Calculated properties

According to DFT-LDA, CuPbAlAs2 (Pmmm) has a formation energy from the elements of 0.2 eV per atom.
According to GGA-PBEsol, CuNaO (No. 123) has a formation energy from the elements of -0.9 eV per atom.
At the PBE+U level, Rb4MgFe3F12 (C222) shows a formation energy from the elements of -3.0 eV per atom.
At the GGA-PBE level, full-Heusler Co2FeGe (remark: doubtful: it includes the strain energy of another functional's geometry) shows a formation energy from the elements of -0.1 eV per atom. When it is measured, the formation enthalpy is -46 kJ/mol (give or take 0.022, at 298 K, by direct synthesis calorimetry).
At the SevenNet-l3i5 (machine-learned potential) level, In2Se2SnTe2 (No. 160) (remark: doubtful: it includes the strain energy of another functional's geometry) shows a formation energy from the elements of -0.3 eV per atom.
According to GGA-PBE, Co3Cu2Ru (No. 156) has a formation energy from the elements of 0.1 eV per atom.
At the r²SCAN+rVV10 level, ordered Hf0.5Zr0.5C (No. 8) (remark: doubtful: it includes the strain energy of another functional's geometry) shows a formation energy from the elements of -1.1 eV per atom.
According to SCAN, O4TaTi (No. 31) (remark: doubtful: it includes the strain energy of another functional's geometry) has a formation energy from the elements of -3.1 eV per atom.
According to optB88-vdW, LaNbO7Y2 (No. 63) (remark: doubtful: it includes the strain energy of another functional's geometry) has a formation energy from the elements of -3.7 eV per atom.
According to SevenNet-0+D3(BJ) (machine-learned potential), C2O6Si (No. 21) has a formation energy from the elements of -1.4 eV per atom.
According to TPSS, Na2OSe (No. 186) (remark: doubtful: it includes the strain energy of another functional's geometry) has a formation energy from the elements of -0.9 eV per atom.
At the PBE+rVV10L level, CO6Si2 (No. 5) (remark: doubtful: it includes the strain energy of another functional's geometry) shows a formation energy from the elements of -2.2 eV per atom.